Within DFT-r2SCAN, the (01-15) surface of Sc3N2 (R-3m) is found to have a surface energy per unit area of 1.3 J m-2.

Within DFT-r2SCAN, trigonal NSc6Zr2 (10-10) (P-3m1, No. 164) is found to have a surface energy per unit area of 1.4 J m-2.

rhombohedral Hf5N4 (10-110) (R-3m, No. 166) was studied in RPBE, where its H adsorption energy (RPBE) equals -0.684 eV.

monoclinic BSe3Tl3 (10-2) (P2_1/m, No. 11) was studied in DFT-r2SCAN, where its surface energy per unit area equals 0.1 J m-2.

Within r²SCAN+rVV10, Ag16Cd7Ge8TaTe8Se24 (Cm) is found to have a calculated Eg of 0.0 eV.

Within DFT-r2SCAN, a neutral N vacancy in tetragonal BLiMgN2 (I-4m2, No. 119) (remark: unsure) is found to have a total magnetic moment change ΔM upon vacancy formation of 0.00 Bohr magnetons.

cubic GaReV6 (Pm-3, No. 200) was studied in DFT-r2SCAN, where its E_form equals -0.3 eV atom⁻¹.

CNAS (Al3Ca3NbO14Si2) was studied in DFT-r2SCAN, where its bulk modulus equals 113 GPa.

GeAs4Te8 (F-43m) (start: HSE06) was studied in GW (G0W0@HSE06), where its calculated Eg equals 0.3 eV.

Within DFT-r2SCAN, an interstitial N atom in monoclinic Sc2Si4Tc3 (P2_1/c, No. 14) is found to have a partial atomic volume of a single added N atom of 8.7 Å3 and a change in the cell's net magnetic moment due to a single nitrogen interstitial of 0.00 Bohr magnetons.

orthorhombic AgCa2Pt2 (Immm, No. 71) was studied in DFT-r2SCAN, where its shear elastic modulus equals 30 GPa and its tensile modulus equals 81 GPa.

Within rev-vdW-DF2, CsNaSn (P-3m1) is found to have an interlayer sliding barrier of 0.25 meV/Å^2 and an interlayer slip barrier (harder-to-shear interface if there are two) of 0.25 meV/Å^2.

BeTe (F-43m) was studied in an optimally tuned hybrid (PBE-based, with a spin-orbit correction), where its calculated smallest vertical gap minus fundamental gap at the optimally tuned hybrid level equals 1.80 eV.

hexagonal Cu2In9Rb (P6/mmm, No. 191) was studied in r²SCAN+rVV10, where its cell volume per atom equals 25 Å^3/atom.

monoclinic S3Zr (001) (P2_1/m, No. 11) was studied in r²SCAN+rVV10, where its ionization potential equals 6.3 eV.

Within DFT-r2SCAN, Al as a dilute alloying solute in monoclinic AlSi16Zr15 (C2, No. 5) (remark: with the Al on Si) is found to have a dopant heat of solution ΔH_sol of -0.64 eV, a dopant solution enthalpy ΔH_sol at the solid solubility limit of -0.09 eV, a volume change per dopant atom of 4.1 Å3 and a dopant–vacancy binding energy of -0.41 eV.

Ca3Ir(CN)3 (P63/m) was studied in DFT-r2SCAN, where its density ρ equals 4.03 g/cc, its energy relative to the most stable decomposition products equals 14 meV/atom and its cohesive energy Ec equals 5.81 eV atom⁻¹.

Within DFT-HSE06, Sr2Bi2O5 (P21/m) is found to have a calculated min. direct gap of 3.34 eV, a calculated band gap with SOC of 3.23 eV, a density ρ of 6.47 g/cc and an energy relative to the most stable decomposition products of -29 meV/atom. Experimentally, Sr2Bi2O5 (phase not stated) has a density of 6.628 g/cm³ (from XRD lattice parameters).

rhombohedral AlGeTe (R-3m, No. 166) (carriers: holes) was studied in DFT-HSE06, where its mh* in the lightest direction (HSE06) equals 0.14 m_0, its mh* in the heaviest direction (HSE06) equals 0.82 m_0, its assured valence-band density of states effective mass at the HSE06 level equals 0.41 m_0, its hole Fermi surface complexity factor (HSE06) equals 1.5, its assured hole Fermi surface complexity factor (HSE06) equals 1.5 and its minimum vertical separation between the two highest valence bands near the VBM (HSE06) equals 0.33 eV.

Within DFT-HSE06, columbite MnNb2O6 is found to have a calculated min. direct gap of 3.46 eV.

Within DFT-r2SCAN, orthorhombic CaGeNi (Pnma, No. 62) is found to have a shear elastic modulus of 39 GPa and a tensile modulus of 101 GPa.

Within r²SCAN+rVV10, 3R-MoSe2 is found to have a calculated Eg of 1.0 eV. Measurements on MoSe2 (3-layer polytype, R3m) find an optical gap of 1.51 eV (nanostructure, 2 layers, photoluminescence).

tetragonal Bi2ClLuO4 (001) (P4/mmm, No. 123) was studied in band alignment in G0W0 (on r²SCAN's bands), where its G₀W₀ ionisation potential (IP) equals 8.00 eV and its EA (G0W0, most stable surface) equals 4.98 eV.

In4Se3S2 (C2/m) was studied in HSEsol, where its calculated Eg equals 0.0 eV.

Within DFT-r2SCAN, orthorhombic GeNb5 (100) (Cmmm, No. 65) is found to have a surface energy per unit area of 2.2 J m-2.

AgCuCdGeSe4 (I-4) was studied in HSE06+D3, where its cell volume per atom equals 24 Å^3/atom.

monoclinic OsS24Ti7 (Cm, No. 8) was studied in r²SCAN+rVV10, where its cell volume per atom equals 19 Å^3/atom.

Within DFT-r2SCAN, hexagonal NZr (P6_3/mmc, No. 194) is found to have a density ρ of 7.23 g/cc, an energy relative to the most stable decomposition products of -92 meV/atom, a cohesive energy Ec of 7.19 eV atom⁻¹ and an electronic density of states at the Fermi level N(EF) of 0.10 per eV per atom. Measurements on NZr (NaCl type, Fm-3m) find a cohesive energy of 7.25 eV per atom. Measurements on NZr (cubic, Fm-3m) find a density of 7.3 g/cm³ (293 K).

VTe2I2 (C2/m) was studied in r²SCAN+D4, where its density ρ equals 5.57 g/cc and its energy relative to the most stable decomposition products equals 180 meV/atom.

Zr2S3 (C2/m) was studied in DFT-r2SCAN, where its density ρ equals 4.51 g/cc, its energy relative to the most stable decomposition products equals -12 meV/atom, its cohesive energy Ec equals 5.92 eV atom⁻¹ and its electronic density of states at the Fermi level N(EF) equals 0.47 per eV per atom. Measurements on Zr2S3 (phase not stated) find a density of 4.29 g/cm³.

A N dopant on a S site in B3 MgS was studied in the study of a defect in HSE06 (with r²SCAN's lattice and size correction), where its donor ionisation energy EC − ED calculated with HSE06 equals 3.73 eV, its HSE06 acceptor ionisation energy of the defect, measured from the top of the valence band equals 1.35 eV and its HSE06 energy separation between the deepest defect level and the nearest band edge equals 1.35 eV.

monoclinic In3LaS6 (P2_1/m, No. 11) was studied in DFT-HSE06, where its calculated Eg equals 2.0 eV.